First-principles data

When hawleyite (CdS) is calculated with vdW-DF3-opt2, the enthalpy of formation is -0.65 eV per atom. Experimentally, it has a formation enthalpy of -147.6 kJ/mol (powder, 298 K, oxide melt drop solution calorimetry). When NdPO4 in P21/c is calculated with revPBE+D3, the enthalpy of formation is -2.94 eV per atom. In the lab, NdPO4 (P21/c) shows a formation enthalpy of -1965 kJ/mol (monazite, powder, 298.15 K, high temperature drop solution calorimetry). We ran HSE06 on BeSO4 in I-4 and found that its enthalpy of formation is -1.92 eV per atom. Experimentally, BeSO4 (I-4) has a formation enthalpy of -288.05 kcal/mol, or -2.0818 eV/atom (α, 298 K). We ran revPBE on Pb3BiV3O12 in Cc, #9 and found that its enthalpy of formation is -1.86 eV per atom. We ran r2SCAN on orthorhombic GdScO3 and found that its enthalpy of formation is -3.80 eV per atom. We ran HSE06 on ScCu2 in I4/mmm, #139 and found that its enthalpy of formation is -0.25 eV per atom. When TlTaS3 in Pnma, #62 is calculated with r2SCAN0, the enthalpy of formation is -1.01 eV per atom. When BaMn2Sb2 in I4/mmm, #139 is calculated with optB86b-vdW, the enthalpy of formation is -0.42 eV per atom. When Heusler Ni2HfSn is calculated with revPBE+D3, the enthalpy of formation is -0.55 eV per atom. When LiCu3TiS4 in P-43m, #215 is calculated with vdW-DF-cx, the enthalpy of formation is -0.86 eV per atom. We ran PBEsol on Heusler Cu2NiSn and found that its enthalpy of formation is 0.02 eV per atom. Experiment gives Cu2NiSn (alloy, Fm-3m) a formation enthalpy of -56.39 kJ/mol (298 K, tin solution drop calorimetry). We ran BLYP on monoclinic KClO3 and found that its enthalpy of formation is -0.65 eV per atom. Experiment gives it a formation enthalpy of -397.7 kJ/mol (298.15 K, National Bureau of Standards evaluation of thermochemical measurements). When cuprostibite (Cu2Sb) is calculated with r2SCANh, the enthalpy of formation is 0.00 eV per atom. Experimentally, it has a formation enthalpy of -12.6 kJ/mol (γ). We ran r2SCAN on kosmochlor (NaCrSi2O6) and found that its enthalpy of formation is -2.77 eV per atom. We ran r2SCAN+rVV10 on kagome Fe3Sn2 in R-3m and found that its enthalpy of formation is 0.04 eV per atom. We ran LDA on cubic Laves phase LaPt2 and found that its enthalpy of formation is -1.09 eV per atom. We ran LDA on chalcopyrite LiInTe2 in I-42d, #122 and found that its enthalpy of formation is -0.59 eV per atom. When defect chalcopyrite CdIn2Te4 in I-4, #82 is calculated with revTPSS, the enthalpy of formation is -0.33 eV per atom. When LaIr2 in Fd-3m, #227 is calculated with PET-MAD (a learned potential that was trained on r2SCAN), at its own relaxed structure and not DFT's, the enthalpy of formation is -0.72 eV per atom. We ran r2SCAN+D4 on Co2Al5 in P63/mmc and found that its enthalpy of formation is -0.41 eV per atom. Experimentally, it has a formation enthalpy of -0.43 eV/atom (experimental value quoted from de Boer et al.). We ran vdW-DF2 on CsNbB2O6 in Pmn21, #31 and found that its enthalpy of formation is -2.81 eV per atom. When Zr2Ga in I4/mcm is calculated with PBE+D3, the enthalpy of formation is -0.51 eV per atom. In experiments on it, the formation enthalpy is -160.2 kJ/mol (powder, high-temperature direct synthesis calorimetry). When Ba2YGaTe5 in Cmc21, #36 is calculated with HSE06, corrected for spin-orbit coupling, the enthalpy of formation is -1.51 eV per atom. When Pb2VO2(SeO3)2Cl in P21 is calculated with rVV10, the enthalpy of formation is -1.48 eV per atom. When B2 CoAl in Pm-3m, #221 is calculated with HSE06+D3, the enthalpy of formation is -0.57 eV per atom. Experimentally, it has a formation enthalpy of -26.4 kcal/mol (CsCl type). When AgNbO3 in Pbcm, #57 is calculated with MS2, the enthalpy of formation is -1.88 eV per atom. When AuCu3-type YPd3 is calculated with HSE06, the enthalpy of formation is -1.02 eV per atom. In the lab, it shows a formation enthalpy of -316 kJ/mol (direct synthesis calorimetry). We ran LAK on perovskite CaSnO3 and found that its enthalpy of formation is -2.47 eV per atom. When cubic Ag2WO4 is calculated with r2SCAN, the enthalpy of formation is -1.39 eV per atom. Measurements on Ag2WO4 (phase not stated) find a formation enthalpy of -221.2 kcal/mol, or -1.37 eV/atom (298 K). When monoclinic Cu2SnS3 is calculated with optB88-vdW, the enthalpy of formation is -0.39 eV per atom. Measurements on it find a formation enthalpy of -264 kJ/mol (from its formation enthalpy from sulphides). We ran r2SCAN+D4 on Yb2CdS4 in Fd-3m and found that its enthalpy of formation is -1.70 eV per atom. We ran HSE06+D3 on D022 VPt3 in I4/mmm and found that its enthalpy of formation is -0.57 eV per atom. In the lab, it shows a formation enthalpy of -110 kJ/mol (direct synthesis calorimetry at 1473 K).